Computed values

[GGA-PBEsol] Ru₄CoNiAl₆ (space group Cmmm, No. 65), under biaxial strain of +2% in the (001) plane: net magnetic moment μ = 0.02 Bohr magnetons per atom
[MACE-MPA-0 (machine-learned potential)] face-centered cubic nickel, under biaxial strain of -1.5% in the (111) plane: strain energy = 7.215 meV/atom, mean in-plane stress (negative in compression) = -7.312 GPa
[MACE-MPA-0 (machine-learned potential)] rock-salt thulium monoantimonide: volume per atom = 28.9 Å^3/atom; vs observed: volume 28.14 Å³/atom (diffraction)
[GGA-PBEsol] ZrNiSi₂ (space group Pmn2₁, No. 31), under biaxial strain of +1.6% in the (001) plane: DOS near EF (about ±0.2 eV) = 0.286 states/eV per atom
[optB88-vdW] Ni3Sn2In2 (space group C2/m): DOS near EF (about ±0.2 eV) = 0.484 states/eV per atom
[r²SCAN] Cu₂CoPtAl₄ (space group Cmmm, No. 65): ΔEf = -0.53 eV/atom
[GGA-PBE] tungsten silicide (WSi₂) (space group P6/mmm, No. 191): volume per atom = 13.9 Å^3/atom; vs observed: WSi2 (I4/mmm): volume 13.48 Å³/atom (diffraction)
[r2SCAN+rVV10] Cs₂PbMgBr₆ (space group Pmm2, No. 25): reciprocal of the direction-averaged inverse hole effective mass = 0.220 m0
[optB88-vdW] LuAuGe (space group P6₃mc, No. 186), uniaxial strain ε = -0.5% along [0001] (remark: doubtful): DOS near EF (about ±0.2 eV) = 0.152 states/eV per atom
[PET-OMat-S (machine-learned potential)] Lu3Mn3Ga2Si (space group P-6): ΔEf = -0.39 eV/atom
[optB88-vdW] SnMoS₃Se (space group P3m1, No. 156), under 6 GPa pressure: volume per atom = 19.3 Å^3/atom
[PET-OMAD-S (machine-learned potential)] ordered Hf₀.₈Zr₀.₂N (space group R3̄m, No. 166): ΔEf = -1.95 eV/atom